Computed values

Pb4Mg2Se5Te (space group P-3m1)
functional: HSE06
computed bandgap: 0.80 eV

PbCd2SeTe2 (space group P3m1), at 0.5 GPa
functional: LC-ωPBE
computed bandgap: 5.02 eV

Rh3IrAl4 (space group P4/mmm), +1% biaxial strain in the (110) plane
functional: HSE06
computed bandgap: 0.00 eV

SnPt4S10 (space group C2/m), at 1.5 GPa
functional: HSE06+D3(BJ)
computed bandgap: 1.25 eV

MgHg4S5 (space group P6_3mc)
functional: SOGGA11-X
computed bandgap: 2.71 eV

Ta2Mn3Al (space group Cmmm), +2.4% (001) biaxial strain
functional: SCAN+rVV10
computed bandgap: 0.00 eV

C10H4F2O2S (space group Pnma), at 6 GPa
functional: DD-PBE0
computed bandgap: 4.87 eV

Zr3Co2Ga3 (space group P-62m), +2.25% shear strain between [1-100] and [0001]
functional: r2SCAN
computed bandgap: 0.00 eV

CaLa3Pt2Si2 (space group P-1)
functional: rev-vdW-DF2
computed bandgap: 0.00 eV

KAg2PSe4 (space group I222), on the lattice of KAu2PSe4
functional: HSE06
computed bandgap: 2.08 eV

In2ZrBr2I4 (space group C2/m)
functional: r2SCAN0
computed bandgap: 3.33 eV

LiAgAl2Sn2Se8 (space group Imm2), +1.5% [001] uniaxial strain, lateral dimensions fixed
functional: r2SCAN
computed bandgap: 0.40 eV

Mg2RhIn (space group Cmcm), sheared by +2.4% between the [001] and [010] axes
functional: LDA
computed bandgap: 0.00 eV

Ti5Pt3Ni2Ge5 (space group C2), at 15 GPa
functional: evGW@r2SCAN
computed bandgap: 1.05 eV

BaCuSnF6 (space group C2)
functional: HSE06
computed bandgap: 3.31 eV

Mg2Ni2Ga3 (space group C2/m), constrained to the Mg2Ir2Ga3 lattice
functional: r2SCAN
computed bandgap: 0.00 eV

MnFe2MgN (space group P4/mmm), -1% (001) biaxial strain
functional: LDA
computed bandgap: 0.00 eV

Sr4Bi2Se (space group I4/mmm)
functional: r2SCAN0
computed bandgap: 1.48 eV

Ca4ZnO5 (space group I4)
functional: N12-SX
computed bandgap: 4.89 eV

Li3MgPd4Zn4 (space group Cm)
functional: HSE06
computed bandgap: 0.00 eV

Se2Te (space group C2)
functional: M06-SX
computed bandgap: 1.56 eV

C6Cl2N2S4 (space group P2_1/c)
functional: HISS
computed bandgap: 1.48 eV

beta-NaFeO2-type ZnGeN2, +2.25% [100] uniaxial strain, lateral dimensions fixed
functional: HSE06
computed bandgap: 3.13 eV
experiment: unstrained ZnGeN2 (beta-NaFeO2-type orthorhombic, Pna21): band gap = 3.4 eV (powder, UV-vis diffuse reflectance)

HfTiSiGe (space group P2_1/m), +2.4% (001) biaxial strain
functional: TPSS
computed bandgap: 0.00 eV